First-principles data

Formula	Symmetry	Theory	Volume [Å³/atom]	measured
RbSnF3	R-3, rhombohedral	r²SCAN+rVV10	20.2	RbSnF3 (P21/c): volume = 20.64 Å³/atom (296 K, diffraction)
SmHoIn2O6	Amm2, orthorhombic	rev-vdW-DF2	12.7	-
CsKCd2F6	P4/mmm, tetragonal	HSE06 hybrid DFT	17.7	-
NaMn2As2	I4/mmm, tetragonal	r2SCAN meta-GGA	19.9	-